How well do first-principles methods describe TlCu4Se3 (P4/mmm)?

### Lattice constant c
| source | value | notes |
|---|---|---|
| r²SCAN | 10.16 Å | calculated |
| GGA-PBEsol | 10.1 Å | calculated |
| expt. | 9.834 Å | - |
| expt. | 9.837 Å | 300 K, powder X-ray diffraction |

### Lattice constant a
| source | value | notes |
|---|---|---|
| r²SCAN | 3.91 Å | calculated |
| GGA-PBEsol | 3.833 Å | calculated |
| expt. | 3.976 Å | 300 K, powder X-ray diffraction |
| expt. | 3.975 Å | - |